DFT results

Crystal; Symmetry; Case; Method; Remark; Top optical phonon [cm⁻¹]; experiment
ScInN2; P3m1; -; PET-OMat-S+D3(BJ) (machine-learned potential); without LO-TO splitting; 569; -
trigonal HfWN; P3m1, trigonal; -; SevenNet-0 (machine-learned potential); without LO-TO splitting; 501; -
zinc-blende SiC; -; -; DFT-PBEsol; without LO-TO splitting; 786; highest zone-centre phonon = 797.5 cm⁻¹ (3C (zinc blende), 292 K, FTIR reflectance)
hexagonal Lu; P6_3/mmc, hexagonal; 8 GPa; PET-MAD-S 1.6 (machine-learned potential); without LO-TO splitting; 134; -
cubic LiPdAl2; Fm-3m, cubic; -; DFT (LDA); without LO-TO splitting; 437; -
trigonal B2AlN3; P3m1, trigonal; -; DFT-PBEsol; without LO-TO splitting; 1158; -
wurtzite MgTe; P63mc; -; DFT-PBEsol; without LO-TO splitting; 261; -
wurtzite InSb; P6_3mc, hexagonal; -; PET-OMAD-S (machine-learned potential); without LO-TO splitting; 174; InSb (zincblende, F-43m): highest zone-centre phonon = 179.6 cm⁻¹ (300 K, polarized micro-Raman)
AlB2-type TiB2; P6/mmm, hexagonal; -; DFT-PBEsol; without LO-TO splitting; 901; -
rhombohedral In2PSb; R3m, rhombohedral; -; PET-OMAD-S (machine-learned potential); without LO-TO splitting; 292; -
spinel HgAl2S4; -; -; DFT-PBEsol; without LO-TO splitting; 435; -
rhombohedral InBP2; R-3m, rhombohedral; -; MACE-MPA-0 (machine-learned potential); without LO-TO splitting; 307; -
trigonal HgCd2S3; P3m1, trigonal; -; DFT-PBEsol; without LO-TO splitting; 291; -
tetragonal TaTiWC3; I4mm, tetragonal; -; PET-OMAD-S (machine-learned potential); without LO-TO splitting; 716; -
cubic TaWNb2; Fm-3m, cubic; -; PET-MAD-S 1.6 (machine-learned potential); without LO-TO splitting; 185; -
ZnSe; -; 0.5 GPa; DFT-PBEsol; without LO-TO splitting; 213; ZnSe (zinc blende, F-43m) at ambient pressure: highest zone-centre phonon = 205 cm⁻¹ (powder, 300 K, Raman scattering)
delafossite LaCuO2; R-3m, rhombohedral; -; DFT-PBEsol; without LO-TO splitting; 654; highest zone-centre phonon = 652 cm⁻¹ (3-layer polytype, powder, Raman)
hexagonal diamond Si; -; +1.5% shear, axes [1-100] and [11-20]; PET-MAD-S 1.6 (machine-learned potential); without LO-TO splitting; 508; unstrained Si (4-layer polytype, P63/mmc): highest zone-centre phonon = 516 cm⁻¹ (powder, Raman at room temperature)
rock-salt ScS; Fm-3m, cubic; 2 GPa; DFT-PBEsol; without LO-TO splitting; 337; -
tetragonal K2CaF4; I4/mmm, tetragonal; -; DFT (r2SCAN); without LO-TO splitting; 483; -
fluorite-type CoSi2; Fm-3m, cubic; -; PBE+rVV10L; without LO-TO splitting; 336; -
GeSiC2; R3m; -; DFT-PBEsol; without LO-TO splitting; 932; -
B2 AuZn; Pm-3m, cubic; +1% [111] uniaxial strain; DFT-PBE; without LO-TO splitting; 150; -
alpha-GeTe; -; (11-20) biaxial strain, ε = +1%; DFT (LDA); without LO-TO splitting; 126; unstrained GeTe (rhombohedral ferroelectric, R3m): highest zone-centre phonon = 127 cm⁻¹ (Raman scattering)